DFT results

We ran DFT-r2SCAN on Fe4Co2IrPt (space group P4/mmm) and found that its ΔH<sub>f</sub> is -0.18 eV/atom.

We ran r2SCAN+U on Ti<sub>3</sub>O<sub>5</sub> (space group Cmc2<sub>1</sub>) and found that its theoretical direct band gap is 0.83 eV. Experimentally, Ti3O5 (C2/m) has a band gap of 0.3 eV (single crystal, 295 K, onset of optical conductivity from polarized reflectivity).

We ran DFT-r2SCAN on LaMnNi<sub>4</sub> (space group Cccm) (remark: the magnetic order is undecided) and found that its largest atomic magnetic moment is 3.62 Bohr magnetons, its magnetization is 0.66 T, its magnitude of the spin polarization at the Fermi level is 35 % and its energy by which FM order is favored over the best competing order is 1 meV per magnetic atom. Measurements on LaMnNi4 (alloy, P6/mmm) find an ordered moment of 3.25 μB (for Mn, 30 K, neutron powder diffraction).

When LuZnAl (space group P-6m2) is calculated with DFT-r2SCAN, the modulus of rigidity is 69 GPa and the Young's modulus is 162 GPa.

When colquiriite-type LiCaCrF<sub>6</sub> is calculated with DFT-r2SCAN, the binding energy averaged over all Li atoms in the crystal is 5.19 eV/atom, the relative volume increase over the lattice with all lithium extracted is -0.5 %, the mean deinsertion voltage from the starting composition to the Li-free host is 5.19 V, the energy above competing phases after complete Li removal is 5 meV per atom and the energy above hull after full Li removal is 5 meV per atom.

When Rb2FeTiO4 (space group Fddd) is calculated with r2SCAN+U, the crystallographic density D<sub>x</sub> is 3.51 g/cm^3 and the energy relative to competing phases is 194 meV per atom.

We ran DFT-r2SCAN on FeCo<sub>7</sub> (space group Fm-3m) and found that its magnetic moment per atom is 1.94 μB per atom.

When TiMn<sub>4</sub>BeGa<sub>2</sub> (space group I4<sub>1</sub>/amd) is calculated with DFT-r2SCAN, the crystallographic density D<sub>x</sub> is 6.46 g/cm^3, the cohesive energy is 3.61 eV/atom and the D(E<sub>F</sub>) is 0.418 per eV per atom.

We ran DFT-HSE06 on TlAlF<sub>4</sub> (space group I4/mcm) and found that its theoretical direct band gap is 5.42 eV.

We ran r2SCAN+U on MnCrO<sub>4</sub> (space group I4<sub>1</sub>/a) and found that its crystallographic density D<sub>x</sub> is 5.05 g/cm^3 and its energy relative to competing phases is 14 meV per atom.

We ran DFT-PBE on Na<sub>3</sub>CrO<sub>7</sub> (space group Cmm2) and found that its ΔH<sub>f</sub> is -1.37 eV/atom.

We ran r2SCAN+rVV10 on CsCaI<sub>2</sub>Cl (space group P4/mmm) and found that its magnetic moment per atom is 0.00 μB per atom.

We ran r2SCAN+U on Mn<sub>3</sub>GeO<sub>5</sub> (space group C222) and found that its ΔH<sub>f</sub> is -1.92 eV/atom.

We ran DFT-HSE06 on Na4Ag6Hg2S7 (space group Fmm2) and found that its theoretical direct band gap is 1.66 eV.

We ran an optimally tuned hybrid (PBE-based) on LiGaO2 (space group Pna21) and found that its short-range HFX fraction α<sub>SR</sub> (tuned) is 30.4 % and its Wannier function spread (tuning orbital) is 0.95 Å².

When Nb<sub>2</sub>S (space group P4/nmm) is calculated with r2SCAN+rVV10, the ΔH<sub>f</sub> is -0.79 eV/atom.

When RhOBr (space group Pmmn) is calculated with r2SCAN+D4, the theoretical band gap of the free-standing monolayer is 0.31 eV.

We ran HSE06+D3 on (C12H8Cl)Cl (space group P-1) and found that its theoretical energy band gap is 3.35 eV.

When HfNI (space group R-3m) is calculated with r2SCAN+D3, the magnetic moment per atom is 0.00 μB per atom.

When KCoF<sub>4</sub> (space group Pnma) is calculated with r2SCAN+U, the first-step weight loss due to F<sub>2</sub> release is 10.9 %.

When ScOBr (space group Pmmn) is calculated with r2SCAN+D4, the ΔH<sub>f</sub> is -3.08 eV/atom.

When Na<sub>3</sub>Fe<sub>2</sub>S<sub>4</sub> (space group Cm) is calculated with DFT-r2SCAN, the magnetic moment per atom is 0.00 μB per atom.

When ScCrIrO<sub>6</sub> (space group P-31c) is calculated with DFT-r2SCAN, the ΔH<sub>f</sub> is -2.06 eV/atom.

We ran DFT-PBE on LiAgMgS<sub>2</sub> (space group P2/m) and found that its magnetic moment per atom is 0.00 μB per atom.

We ran r2SCAN+U on ZnMn<sub>2</sub>O<sub>4</sub> (space group I4<sub>1</sub>/a) and found that its largest atomic magnetic moment is 3.33 Bohr magnetons, its magnetization is 0.00 T and its energy by which FM order is favored over the best competing order is -16.2 meV per magnetic atom.

When CrV<sub>3</sub>O<sub>4</sub> (space group Fmm2) is calculated with r2SCAN+rVV10 (remark: the magnetic order is undecided), the magnetic moment per atom is 0.00 μB per atom.

When KNbO<sub>2</sub> (space group P6<sub>3</sub>/mmc) is calculated with HSEsol, the ΔH<sub>f</sub> is -2.27 eV/atom.

We ran DFT-r2SCAN on LaCo<sub>2</sub>Si<sub>3</sub> (space group Cmcm) and found that its crystallographic density D<sub>x</sub> is 6.37 g/cm^3, its cohesive energy is 5.16 eV/atom and its D(E<sub>F</sub>) is 0.44 per eV per atom.

We ran DFT-PBE on Cs<sub>2</sub>ZrCl<sub>6</sub> (space group Fm-3m) and found that its theoretical direct band gap is 3.71 eV. Experiment gives Cs2ZrCl6 (Fm-3m) an optical gap of 4.77 eV (nanostructure, UV-visible absorption onset).

When Li<sub>2</sub>RuCdSn (space group R3m) is calculated with r2SCAN+rVV10, the magnetic moment per atom is 0.00 μB per atom.

We ran PBE0 on elpasolite Rb<sub>2</sub>KFeF<sub>6</sub> and found that its theoretical energy band gap is 6.23 eV.

We ran DFT-r2SCAN on LaHg<sub>2</sub> (space group P6/mmm) and found that its crystallographic density D<sub>x</sub> is 11.27 g/cm^3 and its D(E<sub>F</sub>) is 0.69 per eV per atom.